First-principles data

With r2SCAN, we obtain for cuprite-type Ag2O an elastic constant C11 of 83.64 GPa, an elastic constant C12 of 82.35 GPa and an elastic constant C44 of -0.94 GPa.

With MACE-MPA-0 (machine-learned potential), we obtain for PbMo5Ge6 (P3m1) an elastic constant C11 of 57.91 GPa, an elastic constant C12 of 57.21 GPa, an elastic constant C13 of 63.00 GPa, an elastic constant C33 of 131.8 GPa and an elastic constant C44 of -48.52 GPa.

Calculations on NbP (I41md) with PBEsol (remark: doubtful) yield an elastic constant C11 of 337.5 GPa, an elastic constant C12 of 171.2 GPa, an elastic constant C13 of 147.5 GPa and an elastic constant C33 of 240.7 GPa. Experimentally, it has a C11 of 350 GPa (tetragonal non-centrosymmetric, single crystal, 77 K, ultrasound pulse-echo) and a C33 of 280 GPa (tetragonal, 1.8 K, ultrasound pulse-echo with density).

Calculations on half-Heusler DyPtBi with PBE yield an elastic constant C11 of 116.2 GPa, an elastic constant C12 of 55.14 GPa, an elastic constant C44 of 29.81 GPa, a Poisson's ratio (Hill average) of 0.324, a longitudinal speed of sound in a polycrystal of 3.093 km/s and a transverse speed of sound in a polycrystal of 1.578 km/s.

With PBE, we obtain for RbO4I (F-43m) an elastic constant C11 of 10.77 GPa, an elastic constant C12 of 7.97 GPa and an elastic constant C44 of -0.06 GPa.

Calculations on Au (I4/mmm) with EAM (force field) yield an elastic constant C11 of 151.8 GPa, an elastic constant C12 of 167.5 GPa, an elastic constant C13 of 151.0 GPa, an elastic constant C33 of 167.7 GPa and an elastic constant C44 of 43.05 GPa.

Calculations on Ba2CuS3 (P-6) with SevenNet-0 (machine-learned potential) yield an elastic constant C11 of 29.87 GPa, an elastic constant C12 of 36.98 GPa, an elastic constant C13 of 8.47 GPa, an elastic constant C33 of 37.81 GPa and an elastic constant C44 of 4.34 GPa.

With MACE-MPA-0 (machine-learned potential), we obtain for AuAlS2 (P-3m1) an elastic constant C11 of 104.5 GPa, an elastic constant C12 of 74.24 GPa, an elastic constant C13 of 77.41 GPa, an elastic constant C33 of 163.5 GPa and an elastic constant C44 of -103.1 GPa.

Calculations on ZnSnSeTe (R3m) with SevenNet-l3i5 (machine-learned potential) (remark: doubtful: it relaxed to a cell whose proportions differ from the given one's by over 8%) yield an elastic constant C11 of 21.61 GPa, an elastic constant C12 of 45.21 GPa, an elastic constant C13 of 3.12 GPa, an elastic constant C33 of 12.46 GPa and an elastic constant C44 of -13.51 GPa.

Calculations on PbS (F-43m) with LDA (remark: doubtful: the cell is unstable against strain in DFT) yield an elastic constant C11 of 42.81 GPa, an elastic constant C12 of 41.64 GPa and an elastic constant C44 of -10.16 GPa.

Calculations on FeCoPd2 (Fm-3m) with PBEsol (remark: doubtful: the cell is unstable against strain in DFT) yield an elastic constant C11 of 130.9 GPa, an elastic constant C12 of 223.1 GPa and an elastic constant C44 of 107.9 GPa.

With PET-OMAD-S (machine-learned potential), we obtain for AuCuAl2 (P-3m1) an elastic constant C11 of 104.6 GPa, an elastic constant C12 of 110.9 GPa, an elastic constant C13 of 79.19 GPa, an elastic constant C33 of 200.3 GPa and an elastic constant C44 of 52.79 GPa.

With PET-OMat-S (machine-learned potential), we obtain for Co2Pt2SiGe (P-6m2) an elastic constant C11 of 187.2 GPa, an elastic constant C12 of 320.0 GPa, an elastic constant C13 of 112.0 GPa, an elastic constant C33 of 279.5 GPa and an elastic constant C44 of 37.10 GPa.

Calculations on CrHfF6 (Fm-3m) with SevenNet-l3i5 (machine-learned potential) yield an elastic constant C11 of -95.97 GPa, an elastic constant C12 of 143.8 GPa and an elastic constant C44 of 7.56 GPa.

With PET-OMat-S (machine-learned potential), we obtain for LuMn2Sb2 (P-3m1) an elastic constant C11 of 85.49 GPa, an elastic constant C12 of 58.82 GPa, an elastic constant C13 of 10.41 GPa, an elastic constant C33 of 47.72 GPa and an elastic constant C44 of 0.10 GPa.

With PET-OMat-S (machine-learned potential), we obtain for Ni2AgAl (Fm-3m) an elastic constant C11 of 138.2 GPa, an elastic constant C12 of 154.3 GPa and an elastic constant C44 of 63.75 GPa.

With MACE-MPA-0 (machine-learned potential), we obtain for IrCu5 (R-3m) an elastic constant C11 of 266.4 GPa, an elastic constant C12 of 123.4 GPa, an elastic constant C13 of 20.29 GPa, an elastic constant C33 of 318.3 GPa and an elastic constant C44 of -32.97 GPa.

Calculations on CuAuNiGa (F-43m) with SevenNet-l3i5 (machine-learned potential) yield an elastic constant C11 of 144.3 GPa, an elastic constant C12 of 160.8 GPa and an elastic constant C44 of 36.79 GPa.

With PET-OMat-S (machine-learned potential), we obtain for AlHf2VO8 (I-4) an elastic constant C11 of 379.9 GPa, an elastic constant C12 of 165.2 GPa, an elastic constant C13 of 124.6 GPa, an elastic constant C33 of 303.1 GPa and an elastic constant C44 of 33.83 GPa.

Calculations on InBN2 (R3m) with PET-OMAD-S (machine-learned potential) (remark: doubtful: the cell is unstable against strain in DFT) yield an elastic constant C11 of 59.81 GPa, an elastic constant C12 of 291.5 GPa, an elastic constant C13 of 109.8 GPa, an elastic constant C33 of 527.0 GPa and an elastic constant C44 of 66.88 GPa.

Calculations on Ca3ZrCAs2 (P-6m2) with MACE-MPA-0 (machine-learned potential) yield an elastic constant C11 of 45.82 GPa, an elastic constant C12 of 69.17 GPa, an elastic constant C13 of 45.73 GPa, an elastic constant C33 of 59.65 GPa and an elastic constant C44 of 22.56 GPa.

Calculations on Pt8Ge3Si (P-6m2) with MACE-MPA-0 (machine-learned potential) yield an elastic constant C11 of 211.5 GPa, an elastic constant C12 of 248.9 GPa, an elastic constant C13 of 153.4 GPa, an elastic constant C33 of 160.0 GPa and an elastic constant C44 of 27.36 GPa.

With LDA, we obtain for SrNbSbS6 (P312) an elastic constant C11 of 92.13 GPa, an elastic constant C12 of 65.97 GPa, an elastic constant C13 of 33.67 GPa, an elastic constant C33 of 42.95 GPa and an elastic constant C44 of 15.02 GPa.

Calculations on bcc Sn (Im-3m) (at 0.5 GPa) with GFN1-xTB (tight binding) yield an elastic constant C11 of 115.4 GPa, an elastic constant C12 of 203.3 GPa and an elastic constant C44 of 94.73 GPa.